Computed values

| formula | space group | case | method | cell volume per atom [A^3/atom] | experiment |
|---|---|---|---|---|---|
| tetragonal perovskite BaTiO3 | - | uniaxial strain ε = +2.4% along [110] | PBEsol | 12.8 | unstrained BaTiO3 (P4mm): volume 12.86 Å³/atom (diffraction) |
| Cs2CrClBr5 | I4mm | -1.2% biaxial strain in the (001) plane | PET-OMat-S (machine-learned potential) | 35.5 | - |